DFT results

PET-MAD-S 1.6 (machine-learned potential) gives tetragonal Al3Sb2As [I-4m2] an energy of formation of -0.35 eV/atom. DFT-r2SCAN gives trigonal Nb2B [P-3m1] a volume of 14.7 Å³/atom. PET-OMAD-S (machine-learned potential) gives L10 ZnPd a volume of 13.7 Å³/atom. When it is measured, the volume is 14.06 Å³/atom (diffraction). DFT-PBEsol gives hexagonal Al2CuNi [P-6m2] (remark: without LO-TO splitting) a top optical phonon of 351 cm-1. DFT-PBEsol gives CaGaGeH [P3m1] an elastic constant C33 of 70.93 GPa, an elastic constant C44 of 39.53 GPa, a Poisson's ratio (Hill average) of 0.195, a longitudinal speed of sound in a polycrystal of 5.039 km/s, a transverse speed of sound in a polycrystal of 3.103 km/s and an elastic Debye temperature of 396.6 K. MACE-MPA-0 (machine-learned potential) gives W3Re [P42/mmc] a bulk modulus of 327 GPa. DFT-PBEsol gives C15 Laves phase V2Ta (+1% biaxial strain in the (001) plane) a density of states within about 0.2 eV of the Fermi level of 1.289 states/eV per atom, a Drude plasma energy (mean over directions) of 3.480 eV, a Drude plasma energy (in the basal plane) of 3.393 eV, a Drude plasma energy (along c) of 3.647 eV, a resistivity times mean free path, ρλ (mean over directions) of 8.657 10⁻¹⁶ Ω m² and a resistivity times mean free path, ρλ (in the basal plane) of 9.186 10⁻¹⁶ Ω m². DFT-PBE predicts that cubic Li8SeO3 [Pm-3m] has a mean electronic relative permittivity of 3.467, a long-wavelength refractive index (mean over directions) of 1.862 and a birefringence (extraordinary less ordinary index) of 0.000. DFT-PBEsol predicts that B2 RuAl [Pm-3m] (remark: without LO-TO splitting) has a top optical phonon of 321 cm-1. DFT-PBEsol gives shandite-type Sn2Ni3S2 [R-3m] (+2.4% uniaxial strain along [0001], other dimensions held) a density of states within about 0.2 eV of the Fermi level of 0.550 states/eV per atom, an energy relative to the unstrained cell of 5.043 meV/atom and a uniaxial stress, positive in tension of 3.847 GPa. DFT-r2SCAN predicts that A15 Zr3Au [Pm-3n] has a lattice constant a of 5.510 Å, a density of 9.342 g/cm³ and a mean distance to the nearest neighbour of 2.836 Å. In the lab, it shows a = 5.482 Å (A15). DFT-PBEsol gives tetragonal Au2SrSi2 [I4/mmm] an elastic constant C33 of 166.6 GPa, an elastic constant C44 of 56.99 GPa, a Poisson's ratio (Hill average) of 0.301, a longitudinal speed of sound in a polycrystal of 4.161 km/s, a transverse speed of sound in a polycrystal of 2.221 km/s and an elastic Debye temperature of 274.9 K. DFT-r2SCAN gives L12 SnPt3 [Pm-3m] (+2% biaxial strain in the (001) plane) a volume of 16.5 Å³/atom. In experiments on unstrained SnPt3 (Pm-3m), the volume is 16.00 Å³/atom (diffraction). DFT-PBEsol predicts that cubic CdAg2Mg [Fm-3m] has an elastic constant C44 of 58.84 GPa and a Poisson's ratio (Hill average) of 0.369. DFT-PBE gives antifluorite Li2Te (+1.2% uniaxial strain along [111]) a mean electron mass of 0.36 m_e. LAK gives zinc-blende ZnSe [F-43m] (-1% biaxial strain in the (111) plane) a volume of 23.5 Å³/atom. In the lab, unstrained ZnSe (F-43m) shows a volume of 22.76 Å³/atom (diffraction). SevenNet-0+D3(BJ) (machine-learned potential) gives cubic MgO [Fm-3m] (-2.4% biaxial strain in the (111) plane) an energy relative to the unstrained cell of 12.22 meV/atom and a mean in-plane stress, positive in tension of -9.447 GPa. DFT-r2SCAN gives cubic TaW7 [Pm-3] a calculated band gap of 0.00 eV. DFT-r2SCAN gives orthorhombic MoNbN2 [Imm2] a lowest optical phonon at the zone centre (negative if imaginary) of 217.9 cm⁻¹. PET-OMAD-S (machine-learned potential) predicts that tetragonal VWN [P4/nmm] (remark: without LO-TO splitting) has a top optical phonon of 575 cm-1. PET-OMAD-S (machine-learned potential) gives trigonal GaBaSiH [P3m1] a shear modulus (Hill average) of 35.97 GPa, a Young's modulus (Hill average) of 86.80 GPa, an elastic constant C11 of 117.9 GPa, an elastic constant C12 of 29.93 GPa, an elastic constant C13 of 27.34 GPa and an elastic constant C33 of 60.86 GPa. DFT-r2SCAN gives tetragonal AlTiRu2 [P4/mmm] a volume of 13.8 Å³/atom. DFT-PBEsol gives trigonal WTa2CN2 [P3m1] a resistivity times mean free path, ρλ (in the basal plane) of 52.37 10⁻¹⁶ Ω m², a resistivity times mean free path, ρλ (along c) of 118.7 10⁻¹⁶ Ω m², a Poisson's ratio (Hill average) of 0.219, a longitudinal speed of sound in a polycrystal of 6.825 km/s, a transverse speed of sound in a polycrystal of 4.093 km/s and an elastic Debye temperature of 614.7 K. DFT-PBEsol gives Al2PSb [P3m1] (at 1 GPa) (remark: doubtful: the gap is so narrow that the bands may be inverted) a mean electron mass of 0.17 m_e.